DFT results

Within PET-OMat-S (machine-learned potential), tetragonal ordered Ge$_{0.5}$Si$_{2.5}$N$_{4}$ (I$\bar{4}$, tetragonal) is found to have a ΔH$_{f}$ of -0.89 eV atom⁻¹.
tetragonal AgO (P4$_{2}$/mmc, tetragonal) ((001) plane strained biaxially by -1.6%) was studied in PET-OMAD-S (machine-learned potential), where its strain energy per atom equals 1.760 meV/atom and its average in-plane stress (tensile positive) equals -1.217 GPa.
rhombohedral ScInO$_{3}$ (R32, rhombohedral) was studied in PBEsol, where its theoretical band-gap energy equals 2.84 eV.
Experiment gives SrAl2Si2 (trigonal CaAl2Si2-type, P-3m1) at ambient pressure a = 4.19, c = 7.429 Å (powder XRD). trigonal SrAl$_{2}$Si$_{2}$ (P$\bar{3}$m1, trigonal) (under an applied pressure of 6 GPa) was studied in r2SCAN, where its lattice parameter along the a axis equals 4.090 Å, its length of lattice vector c equals 7.201 Å, its ρ equals 3.148 g/cm3, its avg. NN distance r$_{NN}$ equals 2.593 Å, its shortest bond length from Si to its first coordination sphere equals 2.473 Å and its maximum first-shell Si–neighbour separation r$_{max}$ equals 2.529 Å.
Within PBEsol, cubic RuCoAl$_{2}$ (Fm$\bar{3}$m, cubic) is found to have an average v$_{F}$ of 4.496 10⁵ m/s.
WMoIr2Co4 (Amm2) was studied in r2SCAN, where its density of electronic states g(E) within roughly 0.2 eV on either side of the Fermi level equals 0.477 states/eV per atom, its spin polarization near the Fermi level equals 6.82 % and its highest spin moment of any atom equals 1.206 μB.
Within PBE+D3(BJ), beta-GaS (P63/mmc) (+2% biaxial strain in the (0001) plane, other dimensions held) is found to have an avg. NN distance r$_{NN}$ of 2.376 Å, a shortest bond length from Ga to its first coordination sphere of 2.376 Å and a maximum first-shell Ga–neighbour separation r$_{max}$ of 2.461 Å.
Sn3GeSi2N8 (Pm) was studied in PET-OMAD-S (machine-learned potential), where its volume per atom equals 13.2 Å³ per atom.
As measured, InTe (I4/mcm) at ambient pressure has a band gap of 0.22 eV (polycrystal, optical absorption). Within PBE+D3, InTe (Fm-3m) (at 1.5 GPa) is found to have a theoretical band-gap energy of 0.00 eV.
ZrWO5 (Pm) was studied in PBEsol, where its ΔH$_{f}$ equals -2.67 eV atom⁻¹.
Within PBE, hexagonal Zr$_{3}$Si$_{3}$P$_{8}$ (P$\bar{6}$, hexagonal) (under an applied pressure of 20 GPa) is found to have a density of electronic states g(E) within roughly 0.4 eV on either side of the Fermi level of 0.359 states/eV per atom.
cubic Eu$_{3}$Pd$_{4}$Cd$_{8}$ (Fm$\bar{3}$m, cubic) was studied in PBE+U, where its net magnetization equals 1.46 μB per atom.
Within SevenNet-l3i5 (machine-learned potential), tetragonal TeMoO$_{6}$ (P4mm, tetragonal) (remark: without LO-TO splitting) is found to have an ω$_{max}$(Γ) of 834 cm-1.
Within PBE, trigonal Pt$_{2}$Al$_{3}$ (P$\bar{3}$m1, trigonal) (under an applied pressure of 8 GPa) is found to have a volume per atom of 15.5 Å³ per atom.
Within PBEsol, InGaAl2Sb4 (P3m1) (-3% biaxial strain in the (0001) plane, other dimensions held) is found to have an avg. NN distance r$_{NN}$ of 2.632 Å, a shortest bond length from Sb to its first coordination sphere of 2.610 Å and a maximum first-shell Sb–neighbour separation r$_{max}$ of 2.772 Å.
rhombohedral ordered Mg$_{0.4}$Zn$_{0.6}$O (R3m, rhombohedral) was studied in MACE-MPA-0 (machine-learned potential), where its volume per atom equals 12.3 Å³ per atom.